Calculations on cubic SnK2Br6 (biaxially strained by -0.5% in the (110) plane) with DFT-PBE (remark: without LO-TO splitting) yield a highest zone-center phonon of 203 cm-1.
Calculations on PtCuAl4 (P4/mmm) with MACE-MPA-0 (machine-learned potential) yield a bulk modulus of 106 GPa.
Calculations on rock-salt GeSe (#225) (+3% equibiaxial strain in (001), other strain components zero) with DFT-PBEsol yield an energy relative to the unstrained cell of 20.75 meV/atom and a mean in-plane stress, positive in tension of 4.801 GPa.
With AM05, we obtain for TiZrPb2O6 (#38) (remark: doubtful) a volume of 13.6 Å³/atom.
Calculations on ZnAg2Li4Ge (#160) with DFT-PBEsol yield a lattice constant a of 4.374 Å, a lattice constant c of 21.41 Å, a density of 5.358 g/cm³ and a mean distance to the nearest neighbour of 2.643 Å.
Calculations on GaAl (#123) with rVV10 yield a lowest optical phonon at the zone centre (negative if imaginary) of 119.0 cm⁻¹.
Calculations on FeSi-type RuSi (#198) with DFT-PBEsol yield a shear modulus (Hill average) of 110.6 GPa, a Young's modulus (Hill average) of 286.1 GPa, an elastic constant C11 of 330.7 GPa, an elastic constant C12 of 181.6 GPa and an elastic constant C44 of 144.0 GPa.
With PET-OMAD-S (machine-learned potential), we obtain for Ti2ZrHfSi4 (#6) a lowest optical phonon at the zone centre (negative if imaginary) of 125.7 cm⁻¹.
With CHGNet 0.3.0+D3(BJ) (machine-learned potential), we obtain for Mo2W2SSe7 (#8) (biaxially strained by +0.75% in the (100) plane) an energy relative to the unstrained cell of 1.695 meV/atom and a mean in-plane stress, positive in tension of 1.742 GPa.
With DFT-PBE, we obtain for a two-dimensional (2D) nanosheet of SnVSe4 a lattice constant a of 3.551 Å, a lattice constant b of 6.662 Å, a mean distance to the nearest neighbour of 2.559 Å, a height between the outermost atoms of 3.133 Å, a shortest distance from Se to its first shell of neighbours of 2.509 Å and a longest distance from Se to its first shell of neighbours of 2.750 Å.
With PBE+rVV10L, we obtain for ScMgKN2 (#115) (+2.4% strain applied along the [001] axis) a lowest optical phonon at the zone centre (negative if imaginary) of 48.68 cm⁻¹.
With DFT (LDA), we obtain for Sn2Si3C4Ge (#8) a theoretical band gap of 0.00 eV.
With rev-vdW-DF2, we obtain for SnGe3Se4 (#6) (biaxially strained by +1.5% in the (001) plane) a volume of 25.1 Å³/atom.
With HSE03, we obtain for antiperovskite Ca3PbO (Pm-3m) (at 2 GPa) a theoretical band gap of 0.19 eV.
Calculations on CoFeO2 (#156) (+1.5% strain applied along the [0001] axis) with DFT-PBEsol (remark: doubtful) yield a uniaxial stress, positive in tension of 1.085 GPa.
With DFT (LDA), we obtain for PbTaSe2 (#187) (-3% strain applied along the [11-20] axis) (remark: doubtful) an energy relative to the unstrained cell of 8.718 meV/atom.
With PET-OMAD-S (machine-learned potential), we obtain for a sheet of Ga5SbSe9 a formation energy of -0.43 eV/atom.
Calculations on Ba2ZrSnSe6 (P4/mmm) with MACE-MPA-0 (machine-learned potential) yield a formation energy of -1.21 eV/atom.
Calculations on CuAu-ordered AlGaN2 (P-4m2) with r2SCAN+D3(BJ) yield a volume of 10.8 Å³/atom.
With DFT-PBE, we obtain for Al2InN3 (#156) (+1% strain applied along the [11-20] axis) a lattice constant a of 3.254 Å, a lattice constant c of 8.072 Å, a density of 4.699 g/cm³, a mean distance to the nearest neighbour of 1.935 Å, a shortest distance from Al to its first shell of neighbours of 1.870 Å and a longest distance from Al to its first shell of neighbours of 1.981 Å.
Calculations on Ta5WN3 (Cm) with MACE-MPA-0 (machine-learned potential) yield a shear modulus (Hill average) of 109.9 GPa, a Young's modulus (Hill average) of 293.7 GPa, a Poisson's ratio (Hill average) of 0.336, a longitudinal speed of sound in a polycrystal of 5.338 km/s, a transverse speed of sound in a polycrystal of 2.656 km/s and an elastic Debye temperature of 373.7 K.
Calculations on KNa2S3 (#38) with GLLB-SC (remark: doubtful) yield an electron effective mass of 0.53 m_e.
Experiment gives NbFeO4 (P2/c) a volume of 10.82 Å³/atom (diffraction). Calculations on wolframite-type NbFeO4 with DFT-PBEsol (remark: not the ground state) yield a volume of 10.8 Å³/atom.
Calculations on W2GaCuO8 (#3) (+0.75% shear, axes [001] and [010]) with LDA+U yield a theoretical smallest direct gap of 0.951 eV.
With DFT-PBEsol, we obtain for Li3SbO4 (#139) (biaxially strained by +0.8% in the (001) plane) a lowest optical phonon at the zone centre (negative if imaginary) of -111.0 cm⁻¹, a mean electronic relative permittivity of 4.157, a long-wavelength refractive index (mean over directions) of 2.039 and a birefringence (extraordinary less ordinary index) of -0.049.
Calculations on ReZrS3Te (#156) (biaxially strained by +1.2% in the (0001) plane) with DFT-PBE yield a theoretical band gap of 0.00 eV.
Calculations on HgCd2Te3 (#119) (biaxially strained by -1.6% in the (001) plane) with DFT-r2SCAN yield a theoretical smallest direct gap of 0.529 eV.
With DFT-PBE, we obtain for a two-dimensional (2D) nanosheet of MoO2 a theoretical smallest direct gap of 1.743 eV.
As measured, NiErSb (F-43m) has a volume of 20.55 Å³/atom (diffraction). Calculations on NiErSb (#216) with PET-OMat-S (machine-learned potential) yield a volume of 20.9 Å³/atom.
As measured, CuLaOSe (P4/nmm) has a hole mass of 1.6 m_e (1.7e+21 carriers per cm³, 298 K, Mg-doped, degenerate p-type, epitaxial film, free-carrier absorption). With DFT-PBEsol, we obtain for CuLaOSe (#129) (biaxially strained by -1% in the (110) plane) a hole mass (harmonic mean over directions) of 0.569 m_e, an energy relative to the unstrained cell of 1.674 meV/atom and a mean in-plane stress, positive in tension of -1.457 GPa.
Calculations on ReAuAgCl6 (#146) with PW91 yield a hole mass (harmonic mean over directions) of 1.603 m_e and a largest spin moment on one atom of 2.054 μB.
With DFT-PBE, we obtain for Al4WTa (#65) a density of states within about 0.2 eV of the Fermi level of 0.824 states/eV per atom.